Relaxed structures from a DFT study of Cr on Cd's site in CdS (F-43m)

They can include metastable forms and reference structures, such as a clean host or a free molecule. Learned potentials proposed many of the starting structures, and made any amorphous part.

A periodic cell (Cd26CrS27, charge +4), relaxed in DD-RSH-CAM with forces of up to 0.13 eV/Å left:
54
Lattice="-8.8163 0 8.8163 0 8.8163 8.8163 -8.8163 8.8163 0" pbc="T T T"
Cd -2.941 2.953 0.048
Cd -5.871 5.87 0.043
Cd -5.875 2.933 2.942
Cd -0.053 2.955 2.948
Cd -8.772 5.868 2.946
Cd -2.942 5.878 2.947
Cd -5.88 8.785 2.935
Cd -2.96 0.058 2.958
S -4.408 4.402 4.406
S -7.348 7.346 4.419
S -10.283 10.277 4.414
Cd -5.858 0.058 5.857
Cd -2.941 2.94 5.878
Cd -8.768 2.953 5.874
Cd -11.761 5.894 5.865
Cd -5.869 5.877 5.875
Cd -0.045 5.864 5.867
Cd -8.816 8.829 5.876
Cd -2.919 8.786 5.897
S -10.29 7.348 7.347
S -7.354 4.425 7.357
S -4.405 7.355 7.355
S -13.221 10.276 7.354
S -7.347 10.275 7.35
S -10.278 13.214 7.353
Cd -5.866 2.957 8.762
Cd -8.817 5.915 8.818
Cd -2.949 5.862 8.771
Cd -11.75 8.831 8.813
Cd -5.885 8.832 8.819
Cd -8.819 11.761 8.813
Cr -8.818 17.607 8.816
S -16.349 10.11 10.1
S -10.137 16.316 10.131
S -10.275 4.427 10.276
S -13.216 7.348 10.284
S -7.339 7.348 10.287
S -10.283 10.275 10.287
S -4.408 10.277 10.275
S -13.228 13.212 10.278
S -7.35 13.209 10.283
Cd -5.876 5.888 11.761
Cd -8.818 8.83 11.754
Cd -11.763 11.763 11.763
S -10.275 7.354 13.224
S -13.217 10.259 13.232
S -7.353 10.275 13.221
S -16.17 13.214 13.22
S -10.274 13.216 13.23
S -13.227 16.171 13.224
Cd -14.69 11.763 14.68
S -13.222 13.217 16.176
S -10.108 10.121 16.34
S -16.316 16.319 16.315

A periodic cell (Cd26CrS27, charge -2), relaxed in DD-RSH-CAM:
54
Lattice="-8.8163 0 8.8163 0 8.8163 8.8163 -8.8163 8.8163 0" pbc="T T T"
Cd -8.825 5.907 2.92
S -4.406 4.4 4.41
S -7.344 7.348 4.401
S -10.283 10.28 4.405
Cd -5.879 5.879 5.877
Cd -8.815 8.817 5.879
Cd -11.752 11.757 5.882
S -7.346 4.394 7.346
S -10.285 7.339 7.347
S -4.402 7.346 7.344
S -13.23 10.279 7.349
S -7.345 10.285 7.348
S -10.28 13.236 7.351
Cd -14.712 5.908 8.807
Cd -8.816 5.871 8.816
Cd -2.917 5.912 8.823
Cd -11.755 8.817 8.817
Cd -5.876 8.817 8.817
Cd -14.717 11.731 8.829
Cd -8.815 11.761 8.817
Cr -8.818 17.625 8.818
S -16.236 10.187 10.209
S -10.196 16.25 10.2
S -10.285 4.395 10.289
S -13.233 7.349 10.289
S -7.345 7.338 10.287
S -10.285 10.285 10.287
S -4.403 10.28 10.289
S -13.225 13.226 10.268
S -7.349 13.237 10.283
Cd -14.704 8.841 11.745
Cd -17.617 11.729 11.731
Cd -11.728 17.627 11.73
Cd -11.755 5.881 11.754
Cd -8.817 8.817 11.755
Cd -11.754 11.77 11.752
Cd -5.881 11.757 11.753
Cd -14.69 14.695 11.759
S -10.287 7.347 13.233
S -13.223 10.3 13.227
S -7.347 10.279 13.23
S -16.181 13.225 13.223
S -10.273 13.224 13.227
S -13.222 16.18 13.223
Cd -8.806 5.913 14.716
Cd -11.744 8.839 14.705
Cd -8.832 11.731 14.714
Cd -14.696 11.771 14.697
Cd -11.76 14.696 14.69
Cd -14.718 17.624 14.717
S -10.211 10.191 16.237
S -13.219 13.222 16.18
S -16.247 16.251 16.254
Cd -11.731 11.729 17.62

A periodic cell (Cd26CrS27, charge -2, net moment 4 μB), relaxed in DD-RSH-CAM:
54
Lattice="-8.8163 0 8.8163 0 8.8163 8.8163 -8.8163 8.8163 0" pbc="T T T"
Cd -5.88 5.883 0.014
Cd -5.874 2.925 2.95
Cd -8.808 5.892 2.924
S -4.407 4.402 4.41
S -7.344 7.351 4.4
S -10.278 10.276 4.396
Cd -2.945 2.925 5.871
Cd -11.757 5.886 5.873
Cd -5.879 5.882 5.873
Cd -0.007 5.891 5.89
Cd -8.815 8.819 5.878
S -7.345 4.404 7.344
S -10.285 7.342 7.348
S -4.406 7.349 7.342
S -7.345 10.286 7.348
S -10.292 13.208 7.338
S -13.236 10.274 7.352
Cd -11.753 2.945 8.812
Cd -5.88 2.946 8.822
Cd -8.816 5.877 8.816
Cd -2.932 5.887 8.799
Cd -11.754 8.819 8.817
Cd -5.878 8.819 8.816
Cd -8.816 11.76 8.817
Cr -8.814 17.608 8.818
S -16.192 10.265 10.244
S -10.219 16.189 10.203
S -10.287 4.406 10.291
S -7.346 7.343 10.287
S -13.228 7.351 10.291
S -10.285 10.286 10.287
S -4.399 10.277 10.284
S -13.216 13.235 10.281
S -7.338 13.209 10.296
Cd -14.705 8.841 11.742
Cd -17.62 11.756 11.746
Cd -11.726 17.624 11.725
Cd -11.756 5.885 11.759
Cd -5.874 5.886 11.758
Cd -8.817 8.819 11.755
Cd -11.754 11.764 11.755
S -10.286 7.351 13.234
S -13.223 10.288 13.226
S -7.354 10.273 13.242
S -16.168 13.234 13.23
S -10.278 13.234 13.218
S -13.221 16.181 13.223
Cd -11.743 8.84 14.708
Cd -14.695 11.764 14.694
Cd -8.832 11.754 14.705
Cd -14.72 17.618 14.722
S -10.257 10.262 16.213
S -13.227 13.232 16.166
S -16.222 16.177 16.241

A periodic cell (Cd26CrS27, charge +4, net moment 4 μB), relaxed in DD-RSH-CAM:
54
Lattice="-8.8163 0 8.8163 0 8.8163 8.8163 -8.8163 8.8163 0" pbc="T T T"
Cd -5.87 5.869 0.043
Cd -2.945 2.954 0.054
Cd -5.873 2.944 2.941
Cd -8.773 5.865 2.95
Cd -2.943 5.883 2.941
Cd -5.877 8.78 2.941
Cd -2.955 0.057 2.962
Cd -0.053 2.958 2.954
S -4.407 4.409 4.409
S -7.353 7.351 4.413
S -10.28 10.279 4.415
Cd -5.855 0.058 5.858
Cd -2.939 2.943 5.878
Cd -8.765 2.954 5.868
Cd -5.874 5.883 5.875
Cd -0.046 5.865 5.863
Cd -8.818 8.827 5.878
Cd -2.941 8.777 5.875
S -10.288 7.344 7.349
S -7.352 4.419 7.353
S -4.409 7.351 7.353
S -13.22 10.279 7.352
S -7.345 10.276 7.352
S -10.279 13.216 7.351
Cd -5.866 2.955 8.764
Cd -8.816 5.907 8.817
Cd -2.95 5.865 8.771
Cd -11.754 8.828 8.81
Cd -5.882 8.829 8.821
Cd -8.819 11.754 8.812
Cr -8.812 17.612 8.82
S -16.338 10.117 10.111
S -10.132 16.325 10.131
S -10.279 4.421 10.28
S -7.34 7.344 10.287
S -13.222 7.353 10.283
S -10.283 10.276 10.286
S -4.41 10.279 10.281
S -13.225 13.216 10.275
S -7.351 13.213 10.283
Cd -8.815 8.828 11.75
Cd -11.762 11.761 11.756
Cd -14.69 14.7 11.76
S -10.279 7.351 13.219
S -13.223 10.265 13.227
S -7.349 10.279 13.218
S -16.17 13.217 13.225
S -10.275 13.215 13.227
S -13.224 16.166 13.225
Cd -14.691 11.762 14.686
Cd -11.76 14.701 14.685
S -13.223 13.217 16.179
S -10.107 10.111 16.343
S -16.317 16.326 16.317

A periodic cell (Cd26CrS27, charge -2, net moment 4 μB), relaxed in DD-RSH-CAM:
54
Lattice="-8.8163 0 8.8163 0 8.8163 8.8163 -8.8163 8.8163 0" pbc="T T T"
Cd -5.874 2.932 2.943
S -4.407 4.404 4.409
S -7.341 7.344 4.396
S -10.286 10.286 4.403
Cd -2.943 2.933 5.873
Cd -5.873 5.896 5.87
Cd -8.813 8.818 5.862
S -7.338 4.418 7.338
S -10.287 7.349 7.346
S -4.395 7.343 7.34
S -13.23 10.287 7.345
S -7.34 10.278 7.344
S -10.289 13.208 7.343
Cd -8.816 5.876 8.816
Cd -11.775 8.818 8.819
Cd -5.856 8.818 8.814
Cd -14.726 11.74 8.841
Cd -8.816 11.756 8.817
Cd -11.725 14.717 8.836
Cr -8.816 17.626 8.819
S -10.293 4.418 10.295
S -13.236 7.343 10.292
S -7.343 7.349 10.288
S -16.196 10.269 10.252
S -10.29 10.278 10.291
S -4.399 10.286 10.29
S -13.226 13.224 10.279
S -7.341 13.209 10.292
S -10.266 16.17 10.266
Cd -14.731 8.865 11.718
Cd -17.606 11.739 11.722
Cd -8.838 14.717 11.725
Cd -11.718 17.608 11.722
Cd -11.762 5.896 11.76
Cd -8.818 8.818 11.772
Cd -11.763 11.765 11.763
Cd -14.686 14.699 11.763
S -10.291 7.343 13.235
S -13.224 10.274 13.225
S -7.344 10.286 13.232
S -16.169 13.224 13.224
S -10.277 13.222 13.228
S -13.223 16.177 13.227
Cd -11.718 8.865 14.729
Cd -8.844 11.737 14.728
Cd -14.685 11.765 14.686
Cd -17.612 14.719 14.724
Cd -11.762 14.696 14.687
Cd -14.73 17.608 14.73
S -10.249 10.264 16.201
S -13.221 13.222 16.172
S -16.182 16.17 16.184
Cd -11.72 11.738 17.607
Cd -14.723 14.716 17.611

A periodic cell (Cd26CrS27, net moment 4 μB), relaxed in HSE06:
54
Lattice="-8.8163 0 8.8163 0 8.8163 8.8163 -8.8163 8.8163 0" pbc="T T T"
Cr -8.808 8.81 0.022
Cd -2.927 0.029 2.938
Cd -0.013 2.929 2.94
Cd -5.876 2.956 2.928
Cd -8.804 5.908 2.931
Cd -2.942 5.868 2.926
Cd -5.886 8.803 2.941
S -4.409 4.406 4.417
S -7.338 7.337 4.439
S -10.293 10.294 4.44
Cd -2.947 2.96 5.907
Cd -5.872 5.866 5.908
Cd -8.817 8.821 5.889
S -10.29 7.337 7.35
S -7.343 10.291 7.35
S -7.358 4.378 7.357
S -4.396 7.353 7.354
S -13.239 10.276 7.355
S -10.275 13.246 7.358
Cd -8.821 5.871 8.816
Cd -11.76 8.816 8.816
Cd -5.876 8.825 8.815
Cd -14.733 11.715 8.839
Cd -8.813 11.768 8.816
Cd -11.717 14.743 8.831
S -10.196 16.271 10.248
S -10.289 4.388 10.28
S -13.229 7.337 10.284
S -7.346 7.34 10.278
S -16.246 10.199 10.282
S -10.286 10.286 10.278
S -4.403 10.291 10.282
S -13.222 13.223 10.259
S -7.345 13.241 10.28
Cd -5.875 5.874 11.741
Cd -8.817 8.82 11.742
Cd -11.759 11.763 11.742
S -10.289 7.341 13.207
S -13.227 10.281 13.213
S -7.346 10.287 13.213
S -16.165 13.219 13.214
S -10.277 13.227 13.21
S -13.219 16.166 13.211
Cd -8.808 5.897 14.68
Cd -11.744 8.825 14.682
Cd -5.894 8.808 14.689
Cd -8.837 11.733 14.695
Cd -14.692 11.761 14.684
Cd -11.756 14.694 14.684
S -10.252 10.217 16.202
S -13.225 13.222 16.159
S -16.213 16.193 16.184
Cd -11.738 11.738 17.6
Cd -14.709 14.721 17.601

A periodic cell (Cd26CrS27, net moment 4 μB), relaxed in DD-RSH-CAM:
54
Lattice="-8.8163 0 8.8163 0 8.8163 8.8163 -8.8163 8.8163 0" pbc="T T T"
Cr -8.815 8.806 0.026
Cd -2.934 0.027 2.943
Cd -0.011 2.929 2.94
Cd -5.876 2.956 2.927
Cd -8.807 5.904 2.935
Cd -2.942 5.868 2.926
Cd -5.883 8.802 2.943
S -4.409 4.407 4.417
S -7.34 7.337 4.435
S -10.292 10.293 4.436
Cd -5.874 5.867 5.907
Cd -8.817 8.82 5.888
Cd -11.762 11.774 5.906
S -10.29 7.337 7.349
S -7.343 10.291 7.349
S -7.357 4.379 7.356
S -4.396 7.351 7.354
S -13.239 10.278 7.354
S -10.277 13.247 7.357
Cd -8.822 5.87 8.816
Cd -11.761 8.816 8.815
Cd -5.875 8.825 8.816
Cd -14.73 11.718 8.84
Cd -8.813 11.769 8.816
Cd -11.72 14.74 8.836
S -10.289 4.386 10.28
S -13.231 7.337 10.283
S -7.346 7.34 10.277
S -16.232 10.206 10.285
S -10.287 10.287 10.278
S -4.402 10.292 10.281
S -13.222 13.223 10.26
S -7.345 13.243 10.28
S -10.216 16.256 10.269
Cd -5.875 5.874 11.742
Cd -8.817 8.82 11.743
Cd -11.759 11.764 11.743
S -10.29 7.34 13.208
S -13.226 10.281 13.214
S -7.345 10.288 13.212
S -16.167 13.219 13.215
S -10.278 13.225 13.212
S -13.221 16.163 13.212
Cd -8.807 5.897 14.683
Cd -11.747 8.823 14.681
Cd -5.887 8.813 14.683
Cd -8.834 11.736 14.691
Cd -14.692 11.761 14.684
Cd -11.755 14.693 14.685
S -10.257 10.228 16.187
S -13.224 13.222 16.16
S -16.197 16.196 16.172
Cd -11.74 11.738 17.6
Cd -14.709 14.72 17.6
